First-principles data

Formula & Space group & Case & Theory & Remark & Result & experimental value \\
\hline
SrBa$_{2}$O$_{3}$ & Immm & - & MACE-MPA-0 (machine-learned potential) & - & G$_{H}$ 39.37 GPa; VRH-averaged elastic modulus E 99.25 GPa; polycrystalline Poisson's ratio ν (Hill average) 0.261 & - \\
AuSr$_{2}$ & Pnnm & - & GGA-PBEsol & - & min. optical phonon freq. at Γ (imag. as negative) 39.18 cm-1 & - \\
Sn$_{3}$S$_{4}$Se$_{2}$ & R3 & two-dimensional structure, 1L & G0W0+BSE & - & lowest direct exciton binding energy 0.790 eV; E$_{opt}$ (first bright exciton) 2.699 eV & - \\
CoY$_{2}$S$_{2}$Te$_{2}$O$_{14}$ & P$\bar{1}$ & point defect La$_{Y}$, substitution level 1/4 & HSE12s & - & theoretical largest E$_{g}$ near the Fermi energy 5.422 eV; theoretical energy gap between occupied and unoccupied states 5.422 eV; total spin moment m$_{s}$ of the cell 6 μ_B; maximum spin magnetic moment on a single atom 2.745 μ_B & - \\
Al$_{3}$IrNb$_{2}$(10$\bar{1}$0) surface & P6$_{3}$/mmc & 4.5-Å-thick slab & MS0 & doubtful: it includes the strain energy of another functional's geometry & specific surface energy 2.08 J/m² & - \\
CuSeO$_{4}$ (copper selenate) & C2/c & - & r2SCAN+D3(BJ)-ATM & - & maximum spin magnetic moment on a single atom 0.697 μ_B & CuSeO4 (Pnma): ordered moment 0.9 μB (for Cu, give or take 0.1, at 7.2 K, by neutron diffraction, on a powder) \\
Ni$_{2}$Co$_{2}$Fe & I4mm & point defect Ru$_{Co}$ (next to 8 Co and 4 Fe), substitution level 1/18 & r2SCAN+rVV10 & - & D(E) averaged from about 0.4 eV below to about 0.4 eV above E$_{F}$ 0.861 states/eV per atom; spin polarization near the Fermi level -64.76 %; total spin moment m$_{s}$ of the cell 69.89 μ_B; maximum spin magnetic moment on a single atom 2.950 μ_B & - \\
InCu$_{2}$Au$_{3}$(010) surface & Cmmm & 12.9-Å-thick slab & HSE & doubtful: it includes the strain energy of another functional's geometry & specific surface energy 0.77 J/m² & - \\